Simulation summary

1. AlN (No. 186), ordered alloy with C substituting for 1 of 8 Al atoms, wurtzite phase, neutral Al₇CN₈ cell with P3m1 symmetry, under uniaxial tensile stress in the [0001] direction: r2SCAN meta-GGA (remark: run without spin, though a magnetic state lies lower at the highest stress; on a k-mesh that may miss the band edges) calculated band gap (from the highest filled to the lowest empty level, so zero if the guest adds carriers, at 0% tensile strain) 0.00 eV, calculated band gap (from the highest filled to the lowest empty level, so zero if the guest adds carriers, at 1% tensile strain) 0.00 eV, calculated band gap (from the highest filled to the lowest empty level, so zero if the guest adds carriers, at 2.5% tensile strain) 0.00 eV, calculated band gap (from the highest filled to the lowest empty level, so zero if the guest adds carriers, at 5% tensile strain) 0.00 eV, calculated band gap (from the highest filled to the lowest empty level, so zero if the guest adds carriers, at 6.2% tensile strain) 0.00 eV, calculated band gap (from the highest filled to the lowest empty level, so zero if the guest adds carriers, at 7.5% tensile strain) 0.00 eV
2. Si (Fd-3m), in compression along [111], other stresses relaxed: HSE06 on r2SCAN geometries (remark: on a coarse k-mesh that may miss the band edges) band gap (at r2SCAN's highest stress) 0.00 eV
3. Σ37 (610)[001] symmetric tilt grain boundary in rock-salt MgO: HSE06 hybrid DFT (remark: from thin grains and few k-points, so it can be tenths of an eV off) calculated band gap 5.09 eV, highest occupied level relative to the bulk valence band maximum 0.02 eV, lowest empty level relative to the bulk conduction band minimum -1.44 eV
4. NbSi₂ (No. 180), free-standing [21̄1̄0] nanowire (d = 0.48 nm), 6 atoms/cell, cell formula Nb₂Si₄: PBEsol + non-self-consistent spin-orbit coupling on rescaled r2SCAN geometries (remark: partly reconstructed from the ideal cut) calculated band gap 0.13 eV [measured: undoped NbSi2 (P6222): band gap = 0 eV (a metal, no gap)]
5. the Σ27 (115)[1-10] symmetric tilt grain boundary in diamond-cubic C: HSE06 hybrid DFT (remark: from thin grains and few k-points, so it can be tenths of an eV off; a lower structure may exist) calculated band gap 5.57 eV, highest occupied level relative to the bulk valence band maximum -0.41 eV, lowest empty level relative to the bulk conduction band minimum -0.19 eV
6. AsGa (No. 216), (111)[112̄] shear loading, all other σij = 0: HSE06 on r2SCAN geometries (remark: on a coarse k-mesh that may miss the band edges) band gap (at r2SCAN's highest stress) 0.00 eV
7. free-standing monolayer 2H-WTe2: G0W0 from r2SCAN calculated band gap 1.71 eV
8. (221)/[11̄0] symmetric tilt GB of rutile SnO₂: HSE06 hybrid DFT (remark: from thin grains and few k-points, so it can be tenths of an eV off; the two grains' band edges are offset, which narrows the gap) calculated band gap 2.51 eV, highest occupied level relative to the bulk valence band maximum 0.26 eV, lowest empty level relative to the bulk conduction band minimum -0.12 eV
9. InP (No. 216), compression ∥ [100], all other σij = 0: r2SCAN meta-GGA (remark: on a k-mesh that may miss the band edges) calculated band gap (at 0% compressive strain) 1.02 eV, calculated band gap (at 0.8% compressive strain) 1.00 eV, calculated band gap (at 2% compressive strain) 0.97 eV, calculated band gap (at 4% compressive strain) 0.91 eV, calculated band gap (at 6% compressive strain) 0.85 eV, calculated band gap (at 8% compressive strain) 0.80 eV
10. HfO₂ (No. 14), baddeleyite form with β = 100° and a < b < c, stretched by the same strain in all directions in the (001) plane, thickness unconstrained: r2SCAN meta-GGA (remark: on a coarse k-mesh that may miss the band edges) band gap (at r2SCAN's highest stress) 4.55 eV
11. Σ13 (320)[001] symmetric tilt grain boundary in diamond-cubic Ge: HSE06 hybrid DFT (remark: from thin grains and few k-points, so it can be tenths of an eV off) calculated band gap 0.46 eV, highest occupied level relative to the bulk valence band maximum -0.01 eV, lowest empty level relative to the bulk conduction band minimum -0.26 eV
12. CSi (No. 216), decohesion between adjacent (110) planes, separated between two adjacent mixed Si–C layers, originally 1.54 Å apart: r2SCAN meta-GGA (remark: on a k-mesh that may miss the band edges) calculated band gap (at a rigid opening of 1.4 Å) 1.11 eV, calculated band gap (at a rigid opening of 1.9 Å) 0.70 eV, calculated band gap (at a rigid opening of 2.6 Å) 0.49 eV, calculated band gap (at a rigid opening of 3.6 Å) 0.33 eV
13. Ga₂O₃ (No. 12), decohesion between adjacent (100) planes, β-gallia structure, a > c > b, β = 104°, cleavage between two adjacent oxygen planes separated by 1.83 Å: r2SCAN meta-GGA (remark: on a k-mesh that may miss the band edges) calculated band gap (at a rigid opening of 0.15 Å) 2.91 eV, calculated band gap (at a rigid opening of 0.3 Å) 2.84 eV, calculated band gap (at a rigid opening of 0.38 Å) 2.81 eV, calculated band gap (at a rigid opening of 0.45 Å) 2.78 eV, calculated band gap (at a rigid opening of 0.6 Å) 2.71 eV, calculated band gap (at a rigid opening of 0.8 Å) 2.64 eV
14. SiO2 (P3121), α-quartz structure, in tension along [10-11], other stresses relaxed: r2SCAN meta-GGA (remark: the indices depend on the axes' setting, which may be turned 180° about c from the usual one; on a k-mesh that may miss the band edges) calculated band gap (at 0% tensile strain) 6.62 eV, calculated band gap (at 1% tensile strain) 6.59 eV, calculated band gap (at 2.5% tensile strain) 6.54 eV, calculated band gap (at 5% tensile strain) 6.41 eV, calculated band gap (at 7.5% tensile strain) 6.30 eV, calculated band gap (at 8.8% tensile strain) 6.26 eV
15. free-standing monolayer 1T-PtSe2: HSE06 hybrid DFT calculated band gap 1.98 eV
16. (321) twin boundary in rutile TiO2: DFT (PBEsol) (remark: from thin grains and few k-points, so it can be tenths of an eV off; may depend on the cell's size; a lower structure may exist; the boundary is a wide layer) calculated band gap 2.12 eV
17. BaTiO3 (P4mm), tetragonal perovskite structure, in shear on (010) along [001], other stresses relaxed: HSE06 on r2SCAN geometries (remark: in r2SCAN the structure is unstable, or nearly so, even before it's strained; on a coarse k-mesh that may miss the band edges) band gap (at r2SCAN's highest stress) 3.79 eV
18. the (-111) twin boundary in monoclinic ZrO2: HSE06 hybrid DFT (remark: from thin grains and few k-points, so it can be tenths of an eV off; the two grains' band edges are offset, which narrows the gap; may depend on the cell's size) calculated band gap 5.28 eV, highest occupied level relative to the bulk valence band maximum 0.00 eV, lowest empty level relative to the bulk conduction band minimum 0.09 eV